{"compound": "Pb2Ta15O32", "space_group": "R-3", "method": "DFT-PBEsol", "mean atomic volume [A^3/atom]": 12.6}
{"compound": "Sr2SCl2", "space_group": "C2/m", "method": "vdW-DF-C09", "mean atomic volume [A^3/atom]": 28.7}
{"compound": "Tl2Se5", "space_group": "No. 12", "method": "DFT-PBEsol", "G_Hill [GPa]": 11.54, "Young's modulus E in the Hill approximation [GPa]": 30.69, "Hill-averaged Poisson ratio": 0.329, "polycrystalline P-wave velocity [km s⁻¹]": 2.516, "speed of sound (shear waves, polycrystal) [km s⁻¹]": 1.269, "θD^el [K]": 141.9}
{"compound": "Sc3FeIn3Ge2", "space_group": "No. 189", "system": "(10-10) face, 6.1 Å thick", "method": "DFT-PBEsol", "density of electronic states g(E) within roughly 0.2 eV on either side of the Fermi level [states/eV per atom]": 0.602, "spin polarization around the Fermi energy [%]": -23.13, "highest spin magnetic moment among all atomic sites [μB]": 1.891}
{"compound": "Na3Tl2Br5", "space_group": "No. 12", "system": "(100) face, 12.6 Å thick", "method": "DFT-HSE06", "EA [eV]": 2.53}
{"compound": "WSi2C3", "space_group": "No. 44", "system": "(100) face, 6.1 Å thick", "method": "DFT-HSE06", "computed electronic band gap [eV]": 0.00}
{"compound": "TiWSi", "space_group": "No. 62", "system": "(100) face, 10.0 Å thick", "method": "DFT-r2SCAN", "work function φ [eV]": 3.27}
{"compound": "K2RuBr6", "space_group": "No. 12", "system": "point defect V_Br^0 (2-fold site), supercell of 36 atoms", "method": "DFT-HSE06", "remark": "doubtful", "computed largest energy gap near the Fermi level [eV]": 0.420}
{"compound": "ε-indium(II) selenide", "system": "point defect Cl_Se (site 1 of 2), 1/16 substitution", "method": "PBEsol+D3", "remark": "doubtful: the moment doesn't fit the electron count, so bands are partly filled on this k-mesh", "total spin moment per cell [μB]": 0.556, "highest spin magnetic moment among all atomic sites [μB]": 0.089}
{"compound": "HfW3Mo4N8", "space_group": "No. 6", "system": "point defect C_N (site 2 of 8), 1/16 substitution", "method": "HSE12", "density of electronic states g(E) within roughly 0.4 eV on either side of the Fermi level [states/eV per atom]": 0.230}
{"compound": "K2LiAgSe2", "space_group": "No. 115", "method": "DFT-HSE06", "computed electronic band gap [eV]": 2.19}
{"compound": "Y2HfP3", "space_group": "C2/m", "method": "DFT-r2SCAN", "density of electronic states g(E) within roughly 0.4 eV on either side of the Fermi level [states/eV per atom]": 0.244}
{"compound": "ordered Cd0.25Hg0.75Se0.75Te0.25", "space_group": "No. 160", "system": "point defect V_Se^0, 32-atom simulation cell, with respect to the elemental phases", "method": "DFT-HSE06", "remark": "doubtful: it includes the strain energy of another functional's geometry", "defect formation enthalpy ΔHf [eV]": 1.67}
{"compound": "K2SnTeO6", "space_group": "No. 146", "system": "point defect Te_i^0, 30-atom simulation cell, with respect to the elemental phases", "method": "DFT-PBEsol", "defect formation enthalpy ΔHf [eV]": 3.82}
{"compound": "CaZnGe", "space_group": "No. 194", "method": "DFT-r2SCAN", "density of electronic states g(E) within roughly 0.4 eV on either side of the Fermi level [states/eV per atom]": 0.232}
{"compound": "ZrPd2O6", "space_group": "P-31m", "system": "(11-20) surface, 10.2 Å film", "method": "DFT-HSE06", "mean nearest-neighbor separation [Å]": 1.945, "film thickness measured between the outermost atomic centers [Å]": 9.219, "minimum interatomic distance [Å]": 1.903}
{"compound": "SrPtH4", "space_group": "No. 71", "system": "(001) face, 3.5 Å thick", "method": "DFT-HSE06", "film thickness measured between the outermost atomic centers [Å]": 2.349, "minimum interatomic distance [Å]": 1.648}
{"compound": "H4FeO2Br2", "space_group": "No. 12", "method": "r²SCAN+rVV10", "highest spin magnetic moment among all atomic sites [μB]": 3.482}
{"compound": "ordered Sn0.5Ge0.5Sb2Te4", "space_group": "No. 6", "method": "SCAN+rVV10", "remark": "doubtful: it includes the strain energy of another functional's geometry", "heat of formation [eV/atom]": -0.08}
{"compound": "Ti4SnC2P", "space_group": "No. 187", "method": "DFT-r2SCAN", "heat of formation [eV/atom]": -1.01}
{"compound": "Ba2Sr4Bi3O2", "space_group": "No. 139", "system": "(101) face, 14.9 Å thick", "method": "DFT-r2SCAN", "work function φ [eV]": 2.87}
{"compound": "In2GaF6", "space_group": "No. 12", "method": "DFT-r2SCAN", "mean atomic volume [A^3/atom]": 14.4}
{"compound": "AuBiTe", "system": "(001)-oriented film, ~10 Å thick, indexed on the ordered crystal's axes", "method": "DFT-r2SCAN", "ionization potential (IP) [eV]": 4.60}
{"compound": "silicon(IV) sulfide", "space_group": "No. 15", "lab value": "SiS2 (I-42d): volume 21.34 Å³/atom (diffraction)", "method": "rev-vdW-DF2", "mean atomic volume [A^3/atom]": 24.1}